| crystal | symmetry | system | method | remark | result | measured |
|---|---|---|---|---|---|---|
| orthorhombic MgZn2Te3 | No. 44 | - | GGA-PBEsol | - | ε_s 10.2 | - |
| tetragonal CoPt2Fe | No. 123 | keeping the CoNi2Fe lattice | LDA | - | net magnetization 0.99 μB per atom | - |
| TiTaGe2 | Pmm2 | - | GGA-PBE | - | DOS within ~0.2 eV of E_F 0.448 states/eV per atom; mean Fermi velocity ⟨v_F⟩ 5.746 10⁵ m/s | - |
| tetragonal ordered BaHf0.5Zr0.5O3 | No. 123 | uniaxial strain ε = +1.5% along [001] | GGA-PBEsol | - | energy relative to the unstrained structure 2.761 meV/atom; σ (uniaxial, tension positive) 4.172 GPa | - |
| quartz-type GeO2 | - | - | MACE-MPA-0 (machine-learned potential) | - | volume 14.4 Å3/atom | volume 13.53 Å³/atom (diffraction) |
| ScInGeS | P3m1 | - | PBE+D3(BJ) | - | softest optical mode frequency at q = 0 (negative if unstable) 79.20 cm^-1 | - |
| NaHSO4 | P21/c | - | MACE-MPA-0+D3(BJ) (machine-learned potential) | - | volume 11.9 Å3/atom | - |
| rhombohedral ordered In0.5Al1.5O3 | No. 146 | under biaxial strain of +2.4% in the (0001) plane | MACE-MPA-0 (machine-learned potential) | - | volume 10.0 Å3/atom | - |
| hexagonal Pt2Si | No. 189 | uniaxial strain ε = +3.6% along [0001] | r²SCAN | - | mean lateral strain ε_lat -1.231 % | - |
| tetragonal ordered SrHf0.5Ti0.5O3 | No. 83 | - | GGA-PBE | - | a-axis length 5.667 Å; unit-cell edge length c 4.086 Å; ρ 6.297 g/cm³; mean nearest-neighbour distance 2.132 Å; distance from hafnium to the closest atom in its first coordination shell 2.043 Å; longest Hf bond length in the first coordination shell 2.077 Å | - |
| ZnNi2O4 | Imma | -1.5% uniaxial strain along [100] | GGA-PBEsol | - | longest O bond length in the first coordination shell 2.043 Å; mean lateral strain ε_lat 0.578 % | - |
| hexagonal CuSi3 | No. 187 | - | GGA-PBE | - | volume 13.8 Å3/atom | - |
| tetragonal BaMnSb2 | No. 139 | under biaxial strain of +1.2% in the (001) plane | MACE-MPA-0 (machine-learned potential) | not the ground state | volume 31.2 Å3/atom | unstrained BaMnSb2 (I4/mmm): volume 31.22 Å³/atom (diffraction) |
| rhombohedral ordered Hf0.75Zr0.25N | No. 166 | +3% (10-10) biaxial strain, out-of-plane dimension fixed | GGA-PBE | - | computed bandgap energy 0.00 eV | - |
| cubic SnSi2 | No. 225 | - | GGA-PBE | doubtful: it includes the strain energy of another functional's geometry | energy relative to the P-3m1 phase 548.5 meV/atom | - |
| tetragonal CoAgAl | No. 107 | uniaxial strain ε = -1.6% along [001] | RPBE | doubtful | DOS within ~0.2 eV of E_F 0.482 states/eV per atom | - |
| trigonal MoSSe | No. 156 | under biaxial strain of +0.75% in the (0001) plane | LDA | - | effective mass of electrons 0.60 m_e | - |
| tetragonal KYHf2O6 | No. 123 | - | GGA-PBE | doubtful | effective mass of electrons 0.53 m_e | - |
| orthorhombic Pb2Si | No. 44 | uniaxial strain ε = +1.5% along [100] | MACE-MPA-0 (machine-learned potential) | - | volume 33.9 Å3/atom | - |
| tetragonal Ba2Mn2Sb3Bi | No. 107 | under biaxial strain of -1.5% in the (001) plane | GGA-PBE | - | strain along the (001) plane normal 1.359 % | - |
| SbTaC2 | R3m | - | PBE+D3(BJ) | - | volume 18.1 Å3/atom | - |
| perovskite KTaO3 | - | +2.4% (111) biaxial strain, out-of-plane dimension fixed | r²SCAN | doubtful | hole eff. mass (directional harmonic avg.) 1.530 m_e | - |
| SnSb2O6 | R3 | - | LDA | doubtful: it includes the strain energy of another functional's geometry | formation enthalpy -1.57 eV per atom | - |
| infinite-layer CaCuO2 | - | - | PW91 | - | formation enthalpy -1.87 eV per atom | - |
| monoclinic ordered In0.25Ga0.25Al0.5P | No. 8 | - | GGA-PBEsol | - | ρ 3.500 g/cm³; mean nearest-neighbour distance 2.376 Å; a-axis length 13.02 Å; cell parameter along the b axis 3.930 Å; unit-cell edge length c 6.823 Å; angle β between the conventional lattice vectors a and c 99.95 deg | - |
| La3AgGeS7 | P63 | -2% biaxial strain in the (0001) plane | HSE06@PBE | - | computed smallest direct gap 3.347 eV | unstrained La3AgGeS7 (hexagonal, P63): band gap 2.5 eV |
| trigonal Cs2TlPb3I9 | No. 164 | - | SCAN | - | computed bandgap energy 1.65 eV | - |
| GaTe | - | 2D slab, under an in-plane biaxial strain of +2.4% | MACE-MPA-0 (machine-learned potential) | without LO-TO splitting | top zone-centre optical mode 234 cm^-1 | - |
| cubic Pt3Ge | No. 221 | keeping the Pt3Sn lattice | r²SCAN | - | DOS within ~0.2 eV of E_F 0.386 states/eV per atom; mean Fermi velocity ⟨v_F⟩ 3.100 10⁵ m/s; isotropic shear modulus μ (Hill approximation) 33.55 GPa; Hill Young's modulus E_H 93.86 GPa; elastic stiffness coefficient c11 198.0 GPa; elastic stiffness coefficient c12 132.5 GPa | - |
| trigonal LaLuAl2O6 | No. 164 | - | GGA-PBE | - | elastic stiffness coefficient c33 258.7 GPa; elastic stiffness coefficient c44 114.7 GPa | - |
| monoclinic NaYC2O6 | No. 5 | uniaxial strain ε = -1.6% along [100] | GGA-PBE | doubtful | effective mass of electrons 2.10 m_e | - |
| monoclinic ordered Sc0.6Ga0.4N | No. 12 | - | GGA-PBE | - | B_0 194 GPa | - |